Formula  Symmetry  System  Functional  Remark  Atomic volume [Å3/atom]  observed
Cu2FCl  P4/mmm  at 8 GPa  PBEsol  -  12.3  -
ordered CuCl0.75Br0.25  P3m1  -  GFN1-xTB (tight binding)  -  21.7  -
Li2O  Pn-3m  -  rigid-ion Morse (force field)  -  13.6  Li2O (Fm-3m): volume = 8.18 Å³/atom (diffraction)
ZnNi2O4  Fd-3m  ε_biax = +2.4% in the (111) plane  MACE-MPA-0 (machine-learned potential)  -  10.5  -
K2NiF4-type Ba2RuO4  I4/mmm  +2% [100] uniaxial strain  PBE  -  15.9  -
ScAlO3  R32  +1.5% [0001] uniaxial strain  PBEsol  -  10.1  unstrained ScAlO3 (Pnma): volume = 9.30 Å³/atom (diffraction)
FeCo2NiB4  Pm  at 16 GPa  PET-OMat-S (machine-learned potential)  -  7.5  -
TiPdSi2  Pmc21  -1.2% uniaxial strain along [001]  PBE  -  14.9  -
MnFe4Pt2Co3  Pm  -  PET-OMat-S (machine-learned potential)  -  12.7  -
HgZn5Se3Te3  P3m1  -  r2SCAN+rVV10  -  26.2  -
Na3CuI4  P-43m  -  MACE-MPA-0 (machine-learned potential)  -  41.0  -
V2O3  R-3m  -  PBE  -  18.5  V2O3 (R-3c): volume = 9.86 Å³/atom (diffraction)
TaNb5N6  Imm2  -3% uniaxial strain along [001]  PBEsol  -  10.5  -
Ga5AlP3As3  Pm  -  PBE  -  22.2  -
Cu3Au-type MnNi3  -  -1% [111] uniaxial strain  MACE-MPA-0 (machine-learned potential)  -  11.4  unstrained MnNi3 (Pm-3m): volume = 11.60 Å³/atom (diffraction)
24R-SiC  -  ε_biax = +1% in the (0001) plane  Tersoff (force field)  -  10.5  unstrained SiC (24-layer polytype, R3m): volume = 10.37 Å³/atom (diffraction)
Cd5ZnS6  P3m1  -1% biaxial strain in the (0001) plane  PBE  -  25.2  -
Ru6CoNiSi4  Pm  -  PBE  -  12.7  -
hexagonal NiSe  P63/mmc  ε_biax = +1% in the (0001) plane  PET-OMat-S (machine-learned potential)  -  15.5  unstrained NiSe (P63/mmc): volume = 15.51 Å³/atom (diffraction)
TaNbW2  Pm  -  PET-OMat-S (machine-learned potential)  -  17.1  -
3C-Ag  -  -3% [110] uniaxial strain  SCC-DFTB (tight binding)  -  19.2  unstrained Ag (Fm-3m): volume = 17.06 Å³/atom (diffraction)
AgCrS2  R3m  +1% biaxial strain in the (0001) plane  PET-OMat-S (machine-learned potential)  -  18.7  unstrained AgCrS2 (R3m): volume = 18.11 Å³/atom (diffraction)
Hf2N2O  C2/c  -  r²SCAN  -  12.4  -
Fe4O5  Cmcm  -  PBE  not the ground state  10.1  volume = 9.94 Å³/atom (diffraction)